Calculated properties

- orthorhombic intermetallic GdNiAl$_{2}$ (Cmcm, orthorhombic): DFT (r2SCAN) formation energy from the elements -0.64 eV/atom
- CaRuGe (Pnma): DFT (r2SCAN) net magnetization 0.00 μB per atom
- cubic potassium tantalate (Pm$\bar{3}$m, cubic): r²SCANh volume 12.6 Å3/atom [expt.: volume 12.69 Å³/atom (298 K, diffraction)]
- La2Cu11Zn6 (R-3m): DFT (r2SCAN) density 8.11 g/cm^3, decomposition energy (negative if stable) 32 meV atom⁻¹, cohesive energy per atom 3.30 eV/atom, DOS(E$_{F}$) 0.48 per eV per atom